Computed values

When MoTi3CN(010) [Imm2, orthorhombic] (6.3 Å film) is calculated with PBE+rVV10L, the E_vac − EF is 3.61 eV. We ran DFT (PBE) on B19 PtMo(001) (4.9 Å film) (remark: doubtful: it includes the strain energy of another functional's geometry) and found that its γ_surf is 2.05 J m-2. When Li2ClF(110) [P4/mmm, tetragonal] (21.2 Å film) is calculated with DFT (PBEsol), the electron affinity is 1.19 eV. We ran PBE+D3 on the (100) surface of GaAl4As5 [Imm2] (6.0 Å film) (remark: doubtful: the cell isn't fully relaxed) and found that its electron affinity is 4.80 eV. We ran r2SCAN+D3(BJ) on a neutral V(S) center (next to 1 Mo and 2 Re) in tungsten molybdenum rhenium sulfide (WMo2ReS8) [Pmm2, orthorhombic] (24-atom cell, from the pure elements) and found that its E_form is 1.59 eV. We ran DFT (PBE) on the (11-20) surface of BiPd [P63/mmc] (8.6 Å film) and found that its γ_surf is 0.65 J m-2. When bismuth selenide iodide(010) [Pnma, orthorhombic] (8.4 Å film) is calculated with RPBE, the electron affinity is 4.06 eV. In the lab, BiSeI (Pnma) shows an electron affinity of 4.1 eV (film, UPS ionisation energy minus the measured optical gap). When Ga3PAs2 [P3m1, trigonal] is calculated with hybrid DFT (HSE06), the theoretical maximum gap around the Fermi energy is 1.827 eV and the theoretical gap between the highest occupied and lowest unoccupied levels is 1.827 eV. When ZrLi2SiO5 [P4/nmm, tetragonal] is calculated with rigid-ion Morse (force field), the elastic constant C44 is 76.98 GPa, the maximum zone-centre vibrational frequency of the computational cell is 996.9 cm-1, the ν_VRH is 0.270, the polycrystalline longitudinal sound velocity is 9.161 km/s, the isotropic aggregate VS is 5.140 km/s and the Debye temperature derived from elastic moduli is 768.2 K. We ran DFT (PBE) on Cd2HgS2Se(11-20) [P3m1, trigonal] (8.5 Å film) and found that its ionisation energy is 5.75 eV. We ran DFT (LDA) on the Ru-Rh-Al compound RuRhAl2 [P4/mmm, tetragonal] and found that its average DOS within approximately ±0.2 eV of the Fermi level is 0.408 states/eV per atom and its average electron speed at the Fermi level is 5.489 10⁵ m/s. We ran HSE06@PBE on beta-dimagnesium silicide(111) (18.3 Å film) and found that its theoretical band gap is 0.83 eV. Measurements on bulk Mg2Si (antifluorite, Fm-3m) find a band gap of 0.77 eV (0 K, indirect). We ran PET-OMAD-S (machine-learned potential) on rock-salt lanthanum monoarsenide(001) [Fm-3m, cubic] (12.4 Å film) and found that its γ_surf is 0.47 J m-2. We ran DFT (PBE) on S substituting for P in GaAlNP [Pmm2] (1 in 8) and found that its substitutional energy is -0.83 eV. We ran PET-OMAD-S (machine-learned potential) on Cs5ClBr4 [I4/m, tetragonal] (remark: without LO-TO splitting) and found that its maximum zone-center phonon frequency (no LO-TO splitting) is 100 cm-1. When the (100) facet of vanadium ruthenium nitride (VRuN) [I-4m2, tetragonal] (10.1 Å film) is calculated with DFT (PBE), the mean NN distance is 2.002 Å, the slab thickness between the outermost nuclei is 8.437 Å and the minimum nearest-neighbour distance is 1.881 Å. We ran MACE-MPA-0 (machine-learned potential) on the (010) facet of gallium aluminum arsenide (Ga3AlAs4) [Cm, monoclinic] (6.1 Å film) and found that its γ_surf is 0.60 J m-2. We ran DFT (PBEsol) on orthorhombic platinum monogermanide(010) (3.7 Å film) and found that its γ_surf is 0.93 J m-2. We ran DFT (r2SCAN) on the (100) surface of Sc3Al2N5 [C2/m] (4.4 Å film) and found that its E_vac − EF is 3.28 eV. We ran optB88-vdW on tantalum molybdenum selenide (TaMoSe4) [Cm, monoclinic] and found that its mean atomic volume is 22.1 Å^3/atom. When Cs2Y2Hg2Se5S [Amm2] is calculated with MACE-MPA-0 (machine-learned potential), the formation energy per atom is -1.25 eV/atom. When a neutral Va(C) center in vanadium aluminium carbide MAX phase [P63/mmc, hexagonal] (32-atom cell, from the pure elements) is calculated with vdW-DF-cx (remark: doubtful: it includes the strain energy of another functional's geometry), the E_form is 2.67 eV. We ran PW91 on wolframite-type manganese(II) tungstate and found that its theoretical band gap is 0.41 eV. We ran GFN1-xTB (tight binding) on Co6NiPdSi8 [R3] and found that its K0 is 161 GPa.